Simulation summary

TiTa (Cmmm) by DFT (PBEsol) → electronic density of states near the Fermi level (within about 0.2 eV) 1.739 states/eV per atom, average electron speed at the Fermi level 3.610 10⁵ m/s, ΔE (vs. P-3m1 phase) -100.2 meV per atom
TiMoTe4 (Pmn21) by r2SCAN+rVV10 (remark: doubtful: it includes the strain energy of another functional's geometry) → formation energy per atom -0.43 eV/atom
FeTeSe (Pmn21), +1.5% uniaxial strain along [010], other dimensions held by DFT (PBE) → calculated direct gap E_g,dir 0.612 eV
Ge7Si3 (R3m), -3% biaxial strain in the (0001) plane by DFT (PBEsol) → ⟨σ_∥⟩ (tension positive) -6.266 GPa
Pt2Co21B6 (Fm-3m) by DFT (PBE) → atomic volume 10.0 Å³ per atom
TaSi (P63/mmc), under 4.5 GPa by DFT-LDA (remark: without LO-TO splitting) → highest-frequency Γ mode without LO–TO splitting 488 cm-1
Fe4Co3Ni (I4/mmm), +2.4% biaxial strain in the (100) plane by PET-OMat-S (machine-learned potential) → atomic volume 11.8 Å³ per atom
SnCd3Se2Te2 (Pm), same cell size and shape as SnGe3Se2Te2 by rev-vdW-DF2 → mean distance to the closest neighbouring atom 2.837 angstrom, average nearest-neighbor distance at the 3-coordinate Cd site 2.903 angstrom
Ru2Nb2CN3 (I4/mmm), under 10 GPa by DFT (PBEsol) → atomic volume 9.9 Å³ per atom
WMoSe4, sheet, +1% biaxial strain in its plane by HSE03 → electron affinity (EA) 3.71 eV
wurtzite GaN, +0.8% isotropic strain within the (10-10) plane by GW (G0W0@PBEsol) → calculated E_gap 2.69 eV [expt.: unstrained GaN (2H, P63mc): band gap 3.39 eV (300 K)]
CaCu5-type LaCo5 (P6/mmm), -1.5% uniaxial strain along [1-100] by DFT-LDA → electronic density of states near the Fermi level (within about 0.2 eV) 1.710 states/eV per atom, spin polarization near E_F -67.73 %, largest local spin magnetic moment μ_spin 1.389 μ_B [expt.: unstrained LaCo5 (P6/mmm): ordered moment 1.76 μB (for Co, 293 K, time-of-flight neutron powder diffraction)]
Ni4GeSi3 (R3), +1% biaxial strain in the (0001) plane by DFT (PBE) → electronic density of states near the Fermi level (within about 0.2 eV) 0.343 states/eV per atom
PdTaNbS6, sheet, biaxial in-plane strain ε = +1% by PW91 → work function Φ 5.54 eV
WRuN (P4/nmm), uniaxial [100] strain of +2.4%, laterally clamped by r2SCAN meta-GGA → electronic density of states near the Fermi level (within about 0.2 eV) 0.698 states/eV per atom, energy relative to the unstrained structure 12.69 meV per atom, axial stress under uniaxial loading (tensile positive) 14.15 GPa
LiCO2 (P21/c) by DFT-LDA → atomic volume 8.7 Å³ per atom